DFT (HSE06) gives Rb2Fe2O3 (space group Cm, No. 8) (start: HSE06) a HSE06 generalized Kohn–Sham gap underlying the G₀W₀ calculation of 2.81 eV.
r²SCAN predicts that LiScO2(0001) (space group R-3m, No. 166) (remark: may be polar) has a surface formation energy of 2.9 J/m2.
r2SCAN+U gives Ti2RuO5 (space group Pmmm, No. 47) a crystal density of 4.14 g/cm3, an energy above the lowest-energy combination of other phases of 275 meV/atom and a D(EF) of 0.19 per eV per atom.
r²SCAN gives La2MgIn (space group Fm-3m, No. 225) a heat of formation of -0.4 eV atom⁻¹.
r²SCAN predicts that Fe5N (space group C2221, No. 20) has an atomic volume of 11 Å³/atom.
r²SCAN predicts that Ca2Pd2O5 (space group Pnma) has a heat of formation of -1.7 eV atom⁻¹.
r²SCAN predicts that Zr6AlGe (space group P-1, No. 2) (non-spin-polarized) has a crystal density of 6.34 g/cm3, a cohesive energy of 5.62 eV atom⁻¹ and a D(EF) of 0.912 per eV per atom.
r²SCAN gives SrMn2Ge (space group Pna21, No. 33) a magnetization M of 0.1 μB/atom.
r²SCAN gives ScCo2H (space group C2/m, No. 12) a crystal density of 6.18 g/cm3, an energy above the lowest-energy combination of other phases of 169 meV/atom, a cohesive energy of 4.17 eV atom⁻¹ and a D(EF) of 0.42 per eV per atom.
the learned potential PET-MAD, at its own relaxed structure and not DFT's gives La3GaP4 (space group P-421c, No. 114) an equilibrium volume predicted by a machine-learned interatomic potential of 24.05 Å³/atom, a MLIP formation energy (MLIP-relaxed structures) of -1.211 eV atom⁻¹ and a ΔE_MLIP vs. competing phases (all phases MLIP-relaxed) of 280 meV/atom.
r²SCAN gives Cr3Ga (space group P4/mmm, No. 123) an atomic volume of 14 Å³/atom. Experiment gives Cr3Ga (Pm-3n) a volume of 12.58 Å³/atom (diffraction).
r²SCAN gives PbBiOF3 (space group P4/nmm, No. 129) a magnetization M of 0.0 μB/atom.
r²SCAN predicts that Mn3Au (space group P63/mmc) has a largest local moment of 4.13 μB, a μ0M of 0.71 T, an unsigned degree of spin polarisation at EF of 8 % and an energy advantage of parallel spin alignment over the best alternative arrangement of -85 meV per magnetic atom.
r²SCAN gives Ga3WN5 (space group P21) a magnetization M of 0.0 μB/atom.
r2SCAN+rVV10 predicts that CdTe(011) (space group Pnma, No. 62) has a surface formation energy of 0.3 J/m2.
HSE06 gives RuNb3O10 (space group I4/mmm) a calculated direct band gap of 1.24 eV.
r²SCAN predicts that ScTiFe3Si(11-20) (space group P63mc, No. 186) has a surface formation energy of 2.3 J/m2.
r²SCAN gives Na2Mg3Pb2 (space group R-3m, No. 166) a heat of formation of -0.2 eV atom⁻¹.
r²SCAN gives Gd2Zn2O5 (space group P2/m, No. 10) (remark: the magnetic order is undecided) a largest local moment of 6.84 μB, a μ0M of 0.45 T and an energy advantage of parallel spin alignment over the best alternative arrangement of -3 meV per magnetic atom.
r2SCAN+rVV10 predicts that Pb3O2 (space group Pbcm) has an atomic volume of 22 Å³/atom.
r2SCAN+U predicts that Cu3VO5 (space group P-1) has a heat of formation of -1.4 eV atom⁻¹.
r2SCAN+rVV10 predicts that NiBBi (space group P-1) has a heat of formation of -0.1 eV atom⁻¹.
r²SCAN gives Li2AgF6 (space group C2/m) a heat of formation of -2.0 eV atom⁻¹.
r2SCAN+rVV10 gives Sr2SnI3 (space group P-3m1) (remark: the crystal is unstable) an iodine loss energy referenced to the elemental solid of 2.08 eV per I atom.
r2SCAN+U gives MgTi3O4 (space group P-1) a largest local moment of 0.78 μB and a μ0M of 0.00 T.
r2SCAN+rVV10 gives ScAs3Se6 (space group C2/m, No. 12) a crystal density of 5.04 g/cm3, an energy above the lowest-energy combination of other phases of 16 meV/atom and a cohesive energy of 3.54 eV atom⁻¹.
r²SCAN gives Li3YMn2Zr2N6 (space group P3m1, No. 156) an atomic volume of 11 Å³/atom.
r2SCAN+rVV10 predicts that Ti2SnO6 (space group P42/mnm, No. 136) has an atomic volume of 11 Å³/atom.
HSE06 gives Ca6Pd5RhF24 (space group P-1, No. 2) an atomic volume of 14 Å³/atom.
r2SCAN+rVV10 predicts that BeZnSnAs2Po (space group P3m1, No. 156) has a crystal density of 6.12 g/cm3, an energy above the lowest-energy combination of other phases of 70 meV/atom, a cohesive energy of 3.12 eV atom⁻¹ and a D(EF) of 0.01 per eV per atom.
r²SCAN predicts that Fe3NS2 (space group Imm2, No. 44) has a B0 of 87 GPa.
r²SCAN gives Y2MgRuO6 (space group P21/m) a crystal density of 5.48 g/cm3 and a cohesive energy of 6.20 eV atom⁻¹.